Computed values

Calculations on LiScGeS4 (space group Pnma) with HSE06 yield a calculated smallest direct band-gap energy E_g,dir of 2.47 eV.
With HSE06, we obtain for the cobalt platinum gallium oxide CoPtGa2O6 (space group Pnnm) a calculated smallest direct band-gap energy E_g,dir of 2.76 eV and a density of 7.69 g/cm³.
With HSE06, we obtain for Rb2PbSn (space group C2/c) a calculated smallest direct band-gap energy E_g,dir of 1.12 eV.
With r2SCAN+rVV10, we obtain for BiNbO5 (space group P-1) a calculated smallest direct band-gap energy E_g,dir of 2.37 eV.
Calculations on Cs4Er2InGaBr12 (space group P-1) with HSE06 (remark: 4f levels left out) yield a calculated smallest direct band-gap energy E_g,dir of 3.69 eV and a calculated SOC-corrected band gap of 3.61 eV.
With HSE06, we obtain for Al3V2O8 (space group P21) a calculated smallest direct band-gap energy E_g,dir of 2.15 eV, a density of 4.35 g/cm³ and an E_compound − E_competing phases of 30 meV atom⁻¹.
Calculations on the iron titanium silicide Fe2TiSi (space group Fm-3m) with HSE06 yield a calculated smallest direct band-gap energy E_g,dir of 2.11 eV. As measured, Fe2TiSi (full Heusler L2_1, Fm-3m) has a band gap of 0.4 eV (film, 300 K, optical absorption).
Calculations on the magnesium vanadium oxide MgVO2 (space group Pmmn) with r2SCAN+U yield a calculated smallest direct band-gap energy E_g,dir of 2.44 eV.